Calculated properties

Task: estimate the PBE+U result for Sc₄MnMgSe₈ in F4̄3m.
Answer: magnetic moment per atom 0.36 μB per atom

Task: estimate the PBEsol result for GaBiS₂Te in Imm2.
Answer: ΔEf -0.25 eV per atom

Task: estimate the PBEsol result for MoIrGe2 in P21 (-2.4% biaxial strain in the (001) plane, other dimensions held).
Answer: mean density of states in a window of roughly ±0.2 eV centred on EF 0.615 states/eV per atom, strain energy 26.21 meV atom⁻¹ and mean in-plane normal stress in the tension-positive convention -12.43 GPa

Task: estimate the PBE result for CdS in P6₃mc (+2.4% shear, axes [112̄0] and [11̄00]).
Answer: nearest-neighbor distance averaged over all atoms 2.566 angstrom, minimum distance from Cd to its nearest neighbors 2.566 angstrom and longest Cd bond length in the first coordination shell 2.573 angstrom

Task: estimate the LDA result for Mo₆LuS₈ in R3̄ ((0001) in-plane biaxial strain of +2.4%).
Answer: out-of-plane strain normal to (0001) -1.353 %

Task: estimate the PBEsol result for SnHf₂SiO₈ in I4̄m2 (remark: doubtful).
Answer: orientationally averaged effective hole mass (harmonic average) 3.791 m₀

Q: What does PBEsol give for Ag₂H₂OTe in Pm?
A: The crystal density is 6.255 g/cm3, the nearest-neighbor distance averaged over all atoms is 1.622 angstrom, the a is 4.385 angstrom, the b is 4.342 angstrom, the c is 5.098 angstrom and the interaxial angle β in the conventional cell is 98.82 °.

Q: What does r²SCAN+rVV10 give for a 2D sheet of WVSe₄ (+4% in-plane biaxial strain) (remark: doubtful)?
A: The work function Φ is 5.68 eV.

Q: What does GFN1-xTB (tight binding) give for HfSi₆C₇ in R3m (remark: doubtful)?
A: The orientationally averaged effective hole mass (harmonic average) is 3.375 m₀.

Q: What does PBEsol give for Mn₂PCl in P3m1 (AFM, alternating (0001) planes) (remark: doubtful)?
A: The spin polarisation near the Fermi level is 13.70 %.

Task: estimate the PBE result for SnRuSr₂O₆ in I4/m (+1.5% strain along [110], no Poisson relaxation) (remark: not the ground state).
Answer: mean density of states in a window of roughly ±0.2 eV centred on EF 0.372 states/eV per atom, spin polarisation near the Fermi level -99.31 %, maximum atom-resolved spin moment 1.419 μB, strain energy 1.564 meV atom⁻¹ and σ (uniaxial, tension positive) 3.301 GPa

Q: What does PBEsol give for Hg₃Zn₃S₃TeSe₂ in P31m?
A: The crystal density is 6.595 g/cm3, the nearest-neighbor distance averaged over all atoms is 2.425 angstrom, the a is 7.130 angstrom, the c is 6.746 angstrom and the average distance from the Zn site to its 4 nearest neighbors is 2.467 angstrom.

Task: estimate the r2SCAN result for MoTiS₃ in P2₁/m.
Answer: V/N 17.0 Å^3/atom

Q: What does MACE-MPA-0 (machine-learned potential) give for Al₄NPAs₂ in Cm (remark: without LO-TO splitting)?
A: The highest phonon wavenumber at q = 0 (without LO–TO splitting) is 567 1/cm.

Q: What does r2SCAN give for SrHfSe3 in P4mm?
A: The me* is 0.25 m₀.

Task: estimate the PBE result for AlGa₂YO₆ in R3.
Answer: ΔEf -2.49 eV per atom

Task: estimate the SCAN result for ordered In₀.₂₅Ga₀.₇₅N in P4̄m2.
Answer: calculated lowest direct band-gap energy E_dir 1.169 eV
Experimentally, In0.25Ga0.75N (alloy, P63mc) has a band gap of 2.55 eV (film, 105 nm, 295 K, optical transmission).

Task: estimate the rigid-ion Morse (force field) result for SnO₂ in Fddd.
Answer: V/N 24.1 Å^3/atom
In experiments on SnO2 (P42/mnm), the volume is 11.91 Å³/atom (diffraction).

Task: estimate the LAK result for Ti₂SrPbO₆ in P6̄m2.
Answer: orientationally averaged effective hole mass (harmonic average) 2.314 m₀

Task: estimate the optB88-vdW result for Sn₂HfS₅Se in P3m1.
Answer: orientationally averaged effective hole mass (harmonic average) 0.544 m₀

Task: estimate the PBEsol result for a 2D sheet of HfS₂ (+1.5% in-plane uniaxial strain perpendicular to the shortest lattice vector).
Answer: strain energy 1.710 meV atom⁻¹ and uniaxial stress (tension positive) 1.185 N/m

Task: estimate the LDA result for MoTa₅C₆ in C2/m (under 10 GPa pressure).
Answer: calculated VBM–CBM gap 0.00 eV

Task: estimate the PBEsol result for NiPtFe in P3m1 (+3% equibiaxial strain in (0001), other strain components zero).
Answer: magnetic moment per atom 1.28 μB per atom

Task: estimate the MACE-MPA-0 (machine-learned potential) result for TiLuSO₆ in P312.
Answer: V/N 10.8 Å^3/atom